formula & symmetry & case & method & result & expt. \\
\hline
VCu$_{2}$RbS$_{4}$ & #40 & - & GLLB-SC & calculated lowest direct bandgap 2.090 eV & band gap 1.45 eV (optical measurement) \\
BiPS2I2 & Pm & - & rVV10 & calculated lowest direct bandgap 0.972 eV & - \\
CaSr$_{3}$K$_{2}$Rb$_{2}$Sb$_{4}$ & #42 & - & vdW-DF-cx & calculated lowest direct bandgap 1.302 eV & - \\
Ga$_{3}$In$_{3}$PAs$_{5}$ & #25 & - & HISS+SOC & calculated lowest direct bandgap 1.135 eV; directional harmonic mean hole mass ⟨1/m$_{h}$*⟩⁻¹ 0.137 m_e & - \\
AlScN$_{2}$ & #115 & (110)-plane biaxial strain: +2%, cell clamped out of plane & DFT-HSE06 & calculated lowest direct bandgap 4.196 eV & - \\
SnRu$_{3}$Ti$_{2}$ & #164 & with the lattice vectors of Sc$_{2}$Ru$_{3}$Sn & DFT-HSE06 & calculated lowest direct bandgap 1.076 eV & - \\
Bi$_{2}$Sb$_{4}$O$_{8}$Te & #2 & - & DD-r2SCANH+SOC & calculated lowest direct bandgap 2.401 eV & - \\
Ba2SrWO6 & C2/m & - & DFT-PBEsol & calculated lowest direct bandgap 3.054 eV & - \\
wolframite-type MgWO4 & P2/c & -1% biaxial strain in the (001) plane & DFT-PBEsol & calculated lowest direct bandgap 3.486 eV & unstrained MgWO4 (P2/c): band gap 4.95 eV (77 K, excitation threshold of thermally stimulated luminescence) \\
α-bismuth telluride & - & +3% axial strain along [11$\bar{2}$0] at fixed cross-section & RS-DDH & calculated lowest direct bandgap 0.574 eV & unstrained Bi2Te3 (R-3m): smallest direct gap 0.18 eV \\
rock-salt magnesium oxide & - & +2% axial strain along [001] at fixed cross-section & AM05 & calculated lowest direct bandgap 4.614 eV & unstrained MgO (magnesia, Fm-3m): band gap 7.8 eV \\
Cs$_2$ZnGeTe$_4$ & I-42m & at the lattice parameters of Cs$_2$ZnSnTe$_4$ & evGW0@PBEsol & calculated lowest direct bandgap 2.430 eV & - \\